DFT results

Within GLLB-SC, SnGe3Se4 (space group Pm) is found to have a calculated band gap Eg of 1.14 eV.
murashkoite (FeP) was studied in PBE, where its largest local spin magnetic moment μ_spin equals 0.678 μ_B. Measurements on it find an ordered moment of 0.37 μB (for Fe, 4.2 K, Fe II site).
dhcp Pd (space group P6_3/mmc) (+2% biaxial strain in the (0001) plane) was studied in WC, where its electronic density of states near the Fermi level (within about 0.2 eV) equals 2.322 states/eV per atom and its Fermi velocity averaged over the Fermi surface equals 2.117 10⁵ m/s.
Cs2RbI3 (space group I4/mmm) was studied in PBEsol, where its lattice parameter a equals 5.338 Å, its unit-cell edge length c equals 22.58 Å, its crystal density equals 3.777 g/cm3, its average nearest-neighbor distance ⟨dNN⟩ equals 3.723 Å, its shortest bond length from Rb to its first coordination sphere equals 3.679 Å and its largest Rb–ligand distance in the first coordination shell equals 3.775 Å.
W7Mo (space group C2/m) (-1.6% uniaxial strain along [010]) was studied in PBE, where its electronic density of states near the Fermi level (within about 0.2 eV) equals 0.480 states/eV per atom, its total energy per atom referenced to zero strain equals 4.758 meV per atom and its σ (uniaxial, tension positive) equals -6.035 GPa.
Y2InGaO6 (space group P-6m2) was studied in PET-OMat-S+D3(BJ) (machine-learned potential), where its V/N equals 13.4 Å3/atom.
GaB3As2Sb2 (space group P3m1) was studied in PBE+D3(BJ), where its electronic density of states near the Fermi level (within about 0.2 eV) equals 0.056 states/eV per atom.
Co3NiSiGe (space group Pm) (+3% biaxial strain in the (010) plane) was studied in PBE, where its V/N equals 11.6 Å3/atom.
AuBi2Sb2 (space group Aea2) (on the lattice of AuSn2Sb2) was studied in PBEsol+D3(BJ) (remark: doubtful), where its electronic density of states near the Fermi level (within about 0.2 eV) equals 0.472 states/eV per atom.
Within HSE06, a sheet of HfTiS6 (-2% biaxial strain in its plane) is found to have a calculated band gap Eg of 1.19 eV.
Within PBE, GaAlN2 (space group P3m1) (+4.5% biaxial strain in the (0001) plane) is found to have a hole effective mass (harmonic mean over directions) of 0.539 mₑ.
L10 CoPt (space group P4/mmm) was studied in PBE, where its electronic density of states near the Fermi level (within about 0.2 eV) equals 1.138 states/eV per atom, its Fermi velocity averaged over the Fermi surface equals 3.794 10⁵ m/s, its spin polarization ratio near the Fermi energy equals -64.50 %, its largest local spin magnetic moment μ_spin equals 1.905 μ_B and its total energy with respect to the CsCl structure type equals -176.5 meV per atom. As measured, it has an ordered moment of 1.7 μB (for Co, on a powder).
GeSi13 (space group R3m) (+2% biaxial strain in the (0001) plane, other dimensions held) was studied in GFN1-xTB (tight binding), where its electron effective mass equals 0.36 mₑ.
Within LDA, Hf2Zr2C3N (space group R-3m) (+2.4% biaxial strain in the (0001) plane) is found to have an electronic density of states near the Fermi level (within about 0.2 eV) of 0.161 states/eV per atom.
A nanosheet of GeBi2Te4 was studied in HSE06@PBE (remark: doubtful), where its IP equals 4.81 eV.
WMoO6 (space group P4/mmm) was studied in PBE, where its formation enthalpy equals -1.98 eV atom⁻¹.